GFN1-xTB (tight binding) gives wurtzite BeTe [P6₃mc, No. 186] (at 4 GPa) (remark: without LO-TO splitting) a maximum zone-center phonon frequency (no LO-TO splitting) of 690 1/cm. Experimentally, BeTe (F-43m) has a highest zone-centre phonon of 461 cm⁻¹ (film, Raman scattering).

HISS predicts that TiO₂ [Pna2₁, No. 33] (-2% uniaxial strain along [010]) has a calculated VBM–CBM gap of 5.75 eV. Measurements on unstrained TiO2 (phase not stated) find a band gap of 3.0 eV (298 K).

GGA-PBEsol gives W₂IrAg [Pmmm, No. 47] a lowest zone-center optical phonon frequency (negative if imaginary) of 98.11 1/cm, a total EPC strength λ of 0.480 and a mean free path le of conduction electrons at 300 K of 7.584 nm.

rVV10 gives 3R-TaS2 [R3m] (-3% uniaxial strain along [0001]) a N(E) within ~0.2 eV of EF of 0.830 states/eV per atom, a ⟨vF⟩ of 2.493 10⁵ m/s, a strain-induced change in total energy of 3.547 meV/atom and a uniaxial stress (tension positive) of -2.029 GPa.